Computed values

## Fe2O3 [R-3c], +0.5% biaxial strain in the (10-10) plane
MACE-MPA-0 (machine-learned potential) results
strain energy per atom: 0.436 meV per atom
direction-averaged in-plane stress σip (positive for tension): 1.282 GPa

## monoclinic ordered CoNiGe0.5Si1.5 [Pm]
PBE results
volumetric mass density: 6.593 g/cm^3
average nearest-neighbour interatomic distance: 2.293 angstrom
unit-cell parameter a: 5.277 angstrom
b-axis length: 3.197 angstrom
cell length c: 5.854 angstrom
conventional unit cell angle β: 90.08 deg

## tetragonal ordered Ga0.5Al0.5P0.25Sb0.75 [P-4m2]
PBEsol results
electron effective mass m*: 0.17 m₀

## rutile GeO2, at 6 GPa
LDA results
average high-frequency dielectric constant: 4.313
directionally averaged long-wavelength refractive index: 2.077
lab value: GeO2 (P42/mnm) at ambient pressure: electronic permittivity 4.4 (along c); GeO2 (crystalline, 6-coordinated Ge, P42/mnm) at ambient pressure: refractive index 2.016 (at 589 nm, mean over crystal directions if anisotropic)

## cubic BaZrO3 [Pm-3m]
PBE results
volumetric mass density: 6.079 g/cm^3
average nearest-neighbour interatomic distance: 2.289 angstrom
unit-cell parameter a: 4.227 angstrom
⟨dNN⟩ (Zr site, 6-fold coordination): 2.114 angstrom
lab value: density 6.26 g/cm³ (pycnometry), a = 4.182 Å (cubic perovskite)

## tetragonal ordered Ba0.5Ca0.5SnO3 [P4/mmm]
LDA results
bulk modulus K: 169 GPa

## cubic Al3Co [Pm-3m]
EAM (force field) results
cell volume per atom: 15.2 Å³ per atom

## rhombohedral Ga2AlBN4 [R3m]
PET-OMat-S (machine-learned potential) results
Hill-averaged shear modulus GH: 72.61 GPa
polycrystalline Young's modulus (Hill): 194.4 GPa
C11: 275.5 GPa
C12: 211.1 GPa
C13: 88.21 GPa
C33: 493.3 GPa

## tetragonal Ba2RuMnBi4 [I-4m2]
PBE results
remark: doubtful
unit-cell parameter a: 4.604 angstrom
cell length c: 23.55 angstrom
volumetric mass density: 8.424 g/cm^3
average nearest-neighbour interatomic distance: 3.063 angstrom
minimum first-shell distance around Bi: 2.692 angstrom
longest Bi–neighbour distance in the first coordination sphere: 3.256 angstrom

## cubic ordered AgI0.75Cl0.25 [Pm-3m]
PBE+D3 results
electron effective mass m*: 0.30 m₀

## rhombohedral TaSSe [R3m]
r2SCAN+D3(BJ) results
remark: doubtful
cell volume per atom: 20.8 Å³ per atom

## orthorhombic ordered Sn0.125Si0.875 [Amm2]
PBE results
calculated electronic band gap: 0.21 eV

## hexagonal CaPb2 [P6_3/mmc], -3% biaxial strain in the (0001) plane
r2SCAN+SOC results
density of states within about 0.2 eV of the Fermi energy: 0.359 states/eV per atom
strain energy per atom: 14.03 meV per atom
direction-averaged in-plane stress σip (positive for tension): -1.189 GPa

## hexagonal LiInPCl [P-6m2]
RPBE results
calculated electronic band gap: 0.00 eV

## rhombohedral Sc2O3 [R3m], at 4 GPa
rigid-ion Morse (force field) results
relative enthalpy ΔH vs. the R-3c polymorph: 171.7 meV per atom

## CdCuAl4O8 [F-43m], +2% biaxial strain in the (001) plane
SevenNet-0 (machine-learned potential) results
cell volume per atom: 10.4 Å³ per atom